## CuAu-ordered Ga0.5In0.5Sb
DFT-PBEsol results
remark: without LO-TO splitting
maximum zone-center phonon frequency (no LO-TO splitting): 200 cm-1

## wurtzite GaSb
DFT-PBE results
remark: without LO-TO splitting
maximum zone-center phonon frequency (no LO-TO splitting): 211 cm-1
lab value: GaSb (F-43m): highest zone-centre phonon 226 cm⁻¹ (by Raman scattering, on a bulk sample)

## Na3NbS4 in P-43m
SevenNet-l3i5 (machine-learned potential) results
remark: without LO-TO splitting
maximum zone-center phonon frequency (no LO-TO splitting): 438 cm-1

## tetragonal NbCaO2S in #123
DFT-PBE results
remark: without LO-TO splitting
maximum zone-center phonon frequency (no LO-TO splitting): 523 cm-1